ordered Hg₀.₂Zn₀.₈Te [Imm2, No. 44], (100) slab, slab thickness = 6.5 Å; PET-OMAD-S+D3(BJ) (machine-learned potential); specific surface energy 0.54 J/m^2
intermetallic V₁₅Ru [Pm-3m, No. 221], neutral boron interstitial defect, 32-atom supercell, Ru-rich conditions; PBEsol; E_f 0.64 eV
γ-BeCu, iron substitutional on beryllium, 1-in-16 replacement; r2SCAN; a-axis length 2.691 Å; mean dopant-site bond length (CN = 8) 2.401 Å; ΔV/V (per-atom volumes) 1.976 %
alpha-cristobalite germanium(IV) oxide [P4₁2₁2, No. 92], iron substitutional on germanium, 1-in-8 replacement; HSE06; calculated width of the largest electronic gap close to E_F 2.414 eV; calculated HOMO-LUMO energy gap ΔE_HL 2.414 eV; total spin magnetic moment of the cell 4 μ_B; maximum site-projected spin moment 3.388 μ_B; vs lab value: undoped GeO2 (rutile, P42/mnm): band gap 4.68 eV (10 K, optical absorption)
lithium uranium nitride (LiUN₂) [I4₁/amd, No. 141], (001) slab, slab thickness = 16.5 Å; PBEsol; density of states within about 0.2 eV of the Fermi energy 0.917 states/eV per atom; spin polarization around the Fermi energy 96.51 %; maximum site-projected spin moment 0.844 μ_B
intermetallic FeCoNi, thin (001)-oriented layer, thickness: approx. 11 Å, indexing: ordered cell, substitution: Cu for outermost Fe; r2SCAN; total magnetic moment per atom 1.44 μ_B/atom
intermetallic CoIn₈ [P-62m, No. 189], (10-10) slab, slab thickness = 20.2 Å; LDA; WF 4.17 eV
Mg3CdCu6Si2 [P3m1]; PBEsol; formation energy -0.22 eV atom⁻¹
Na4C4P3N [Fmm2]; HSE06; calculated band gap 3.86 eV
antiperovskite Sr₃SnO [Pm-3m, No. 221], silver substitutional on strontium, 1-in-24 replacement; PBEsol (remark: doubtful); substitutional energy 1.78 eV
potassium sodium mercury bromide (KNaHg₂Br₆) [R-3, No. 148], (11-20) slab, slab thickness = 7.1 Å; PBEsol (remark: doubtful: the cells may differ in a second way, such as a distortion that only some of them made, so their differences needn't come from the stated change); specific surface energy 0.07 J/m^2
TiO2 [Pnma], (001) surface, 4.5 Å film; HSEsol; ionization potential 7.43 eV; vs lab value: TiO2 (P42/mnm): ionisation energy 7.36 eV (single crystal, (001) face, photoelectron spectroscopy)